Computed values

DFT-r2SCAN predicts that P substituting for Sb in Zr5TaSb2 (space group C2/c) (1 in 8) has an energy of substitution of -0.37 eV.
DFT-r2SCAN gives an In atom occupying an Al lattice site (In_Al) in AlAuTi (space group I4mm) (1 out of 9) an a of 2.959 Å, a lattice parameter c of 11.27 Å, a doped-site bond distance d_avg, averaged over the 12 nearest neighbours of 2.884 Å and a relative change in volume per atom of 1.656 %.
optB88-vdW predicts that a W atom occupying a Zr lattice site (W_Zr) in ZrCo2Si2 (space group I4/mmm) (1 out of 5) (remark: doubtful: it includes the strain energy of another functional's geometry) has an energy of substitution of 3.28 eV.
DFT-PBEsol predicts that a Fe atom occupying a Pt lattice site (Fe_Pt) (11-fold site) in diplatinum silicide (Pt2Si) (space group P31m) (1 out of 18) has an electronic density of states near the Fermi level (within about 0.4 eV) of 0.261 states/eV per atom, a spin polarisation in the vicinity of the Fermi level of -38.21 %, a total magnetic moment per cell of 2.691 μ_B and a largest single-site spin moment (m_max) of 2.596 μ_B.
DFT-r2SCAN predicts that neutral antisite Ti on the Hf sublattice (Ti_Hf) in TiHf4CN4 (space group I4/m) (30-atom cell, chemical potentials of the pure elements) has a defect formation energy of 0.06 eV.
DFT-r2SCAN predicts that the (10-10) surface of Sc4PdNi2Zn (space group R-3m) (3.9 Å film) has a surface energy γ of 1.47 J/m2.
DFT-r2SCAN gives a neutral vacancy on the C sublattice (V_C) in Y2CSe (space group P63/mmc) (calculated in a cell of 32 atoms) a mean radial displacement of the defect's first coordination shell (positive outward) of 0.111 Å and a displacement d_max of the most displaced host atom of 0.114 Å.
DFT-r2SCAN gives Au2Nb3 (space group I4/mmm) an a of 3.402 Å and a lattice parameter c of 15.29 Å. Experimentally, Au2Nb3 (I4/mmm) has a = 3.38, c = 15.18 Å (diffraction).
DFT-r2SCAN predicts that Fe substituting for Mn in quadruple perovskite CaCu3Mn4O12 (space group Im-3) (12.5% Fe) has a total magnetic moment per cell of 31 μ_B and a largest single-site spin moment (m_max) of 3.835 μ_B.
DFT (LDA) predicts that a (010) slab of Ag2TeS2Se (space group Cmc21) (8.4 Å thick film) has an E_vac − E_CBM of 4.26 eV.
DFT-PBEsol predicts that YBaNO (space group Pca21) (remark: without LO-TO splitting) has a highest phonon wavenumber at q = 0 (without LO–TO splitting) of 574 cm⁻¹.
DFT-r2SCAN gives a Ta atom occupying a Zr lattice site (Ta_Zr) (13-fold site) in In2CoZr6 (space group P-62m) (1 out of 18) an a of 8.079 Å, a lattice parameter c of 3.391 Å, a doped-site bond distance d_avg, averaged over the 13 nearest neighbours of 3.180 Å and a relative change in volume per atom of -1.094 %.